1. ordered Si0.5Sn0.5 in Pmm2, no. 25: DFT (r2SCAN) (remark: doubtful) density of electronic states g(E) within roughly 0.2 eV on either side of the Fermi level 0.041 states/eV per atom
2. NbMoS4, sheet: DFT-PBE density of electronic states g(E) within roughly 0.2 eV on either side of the Fermi level 0.476 states/eV per atom
3. ordered Sn0.5Ge0.5S0.25Se0.5Te0.25 in Pm, no. 6, pressure: 3 GPa: revPBE calculated direct band gap 0.226 eV
4. NiTiGeSi in Pm, no. 6: DFT-PBE enthalpy of formation -0.37 eV atom⁻¹
5. Al3PAs2 in P3m1: DFT-PBEsol V/N 22.1 A^3/atom
6. ordered Mg0.5Zn0.5O in Cmmm, no. 65: SevenNet-l3i5 (machine-learned potential) V/N 12.9 A^3/atom
7. AgTi3 in Pm-3m, no. 221: DFT-PBE V/N 17.2 A^3/atom; vs measured: AgTi3 (P4/mmm): volume 17.31 Å³/atom (diffraction)
8. GeSSe, 2D sheet, isotropic in-plane strain of -1.6%: RPBE+D3 E(ε) − E(0) 6.387 meV/atom, average in-plane stress (tensile positive) -1.764 N/m